{"formula": "NaLiSn2I6", "sg": "R3, No. 146", "xc": "DFT-r2SCAN", "bulk modulus K [GPa]": 10}
{"formula": "Ta7Al", "sg": "Cmmm, No. 65", "xc": "DFT-HSE06", "formation energy per atom [eV/atom]": -0.06}
{"formula": "GaAl3As4", "sg": "P2/m, No. 10", "xc": "DFT (LDA)", "calculated electronic band gap [eV]": 0.00, "observed": "Ga0.25Al0.75As (alloy, F-43m): band gap = 2.0 eV (300 K, indirect, Schottky barrier photoresponse)"}
{"formula": "Ti3TaNb2W3Al3", "sg": "Imm2, No. 44", "case": "-1% biaxial strain in the (001) plane", "xc": "PET-OMat-S+D3(BJ) (machine-learned potential)", "remark": "without LO-TO splitting", "ω_max(Γ) [cm^-1]": 348}
{"formula": "CuZn2Ge", "sg": "P63/mmc", "xc": "SevenNet-l3i5 (machine-learned potential)", "elastic stiffness constant C11 [GPa]": 110.8, "elastic stiffness constant C12 [GPa]": 112.8, "elastic stiffness constant C13 [GPa]": 66.05, "elastic stiffness constant C33 [GPa]": 114.2, "elastic stiffness constant C44 [GPa]": 7.40}
{"formula": "ruthenium monoboride", "sg": "P63/mmc, No. 194", "xc": "PET-OMat-S (machine-learned potential)", "remark": "without LO-TO splitting", "ω_max(Γ) [cm^-1]": 536}
{"formula": "BaSrCa3Te5", "sg": "Cm, No. 8", "xc": "DFT-HSE06", "remark": "doubtful: it includes the strain energy of another functional's geometry", "enthalpy of mixing ΔH_mix from the C2/m end members BaCa4Te5 and BaSr4Te5 [meV/atom]": 4.731}
{"formula": "alpha-Zr2N2S", "xc": "DFT-PBEsol", "remark": "doubtful: two programs disagree under PBEsol", "mean atomic volume [Å³ per atom]": 14.3, "observed": "volume = 14.43 Å³/atom (diffraction)"}
{"formula": "Li2Ga2Se3Te", "sg": "C2, No. 5", "xc": "r2SCAN+D3(BJ)", "calculated electronic band gap [eV]": 2.49}
{"formula": "ScHfPtZn", "sg": "P4mm, No. 99", "xc": "DFT-HSE06", "remark": "doubtful", "density of electronic states g(E) within roughly 0.2 eV on either side of the Fermi level [states/eV per atom]": 0.328, "avg. Fermi velocity vF [10⁵ m/s]": 5.517}
{"formula": "CuIn4", "sg": "Pm-3m", "xc": "DFT-HSE06", "calculated electronic band gap [eV]": 0.00}
{"formula": "chalcopyrite NaPN2", "sg": "I-42d, No. 122", "xc": "DFT-PBEsol", "remark": "doubtful", "lattice thermal conductivity κ⊥ (normal to c) at room temperature [W/m-K]": 15.84}
{"formula": "Rb2AuCuSe2", "sg": "C2/m, No. 12", "case": "-1% uniaxial strain along [001]", "xc": "HISS", "calculated electronic band gap [eV]": 2.58}
{"formula": "Mg2Cd4TeSSe4", "sg": "C2/m", "xc": "DFT-PBEsol", "isotropic shear modulus μ (Hill approximation) [GPa]": 33.45, "E_VRH [GPa]": 85.90, "Hill-averaged Poisson ratio": 0.284, "polycrystalline longitudinal sound velocity [km s⁻¹]": 4.263, "polycrystalline transverse sound velocity [km s⁻¹]": 2.341, "θD^el [K]": 276.9}
{"formula": "MgYCu2", "sg": "P63/mmc, No. 194", "xc": "DFT (LDA)", "calculated electronic band gap [eV]": 0.00}
{"formula": "La6AsP3Se2", "sg": "C2", "case": "+2.4% biaxial strain in the (100) plane", "xc": "DFT (LDA)", "calculated electronic band gap [eV]": 0.00}
{"formula": "Hf4GaSi", "sg": "I422, No. 97", "xc": "DFT-PBEsol", "mean atomic volume [Å³ per atom]": 18.7}
{"formula": "Ga3BP4", "sg": "P-4m2, No. 115", "xc": "DFT-r2SCAN", "formation energy per atom [eV/atom]": -0.35}
{"formula": "Ba2Mg2SeS3", "sg": "Pmm2, No. 25", "case": "-1% uniaxial strain along [001]", "xc": "DFT-r2SCAN", "elastic strain energy [meV/atom]": 0.665, "uniaxial tensile stress (negative in compression) [GPa]": -0.821}
{"formula": "La4SnGe3", "sg": "Cm", "xc": "LAK", "remark": "doubtful: it includes the strain energy of another functional's geometry", "enthalpy of mixing ΔH_mix from the Cmcm end members LaSn and LaGe [meV/atom]": 23.13}
{"formula": "CrAgSe4", "sg": "P2/m, No. 10", "xc": "MACE-MPA-0 (machine-learned potential)", "mean atomic volume [Å³ per atom]": 23.7}
{"formula": "ScGe", "sg": "Cmcm", "case": "-0.8% biaxial strain in the (001) plane", "xc": "DFT (LDA)", "density of electronic states g(E) within roughly 0.2 eV on either side of the Fermi level [states/eV per atom]": 0.503, "avg. Fermi velocity vF [10⁵ m/s]": 4.462, "elastic strain energy [meV/atom]": 1.775, "mean biaxial stress (tension positive) [GPa]": -1.835}
{"formula": "Ni4PdPt3", "sg": "I4/mmm, No. 139", "xc": "PET-OMat-S (machine-learned potential)", "wavenumber of the lowest-lying optical phonon at the Brillouin zone centre (negative if imaginary) [cm^-1]": 58.03}
{"formula": "Ga2Se2Te", "sg": "I41md, No. 109", "case": "+4.5% biaxial strain in the (100) plane", "xc": "BLYP", "elastic strain energy [meV/atom]": 16.29, "mean biaxial stress (tension positive) [GPa]": 1.716}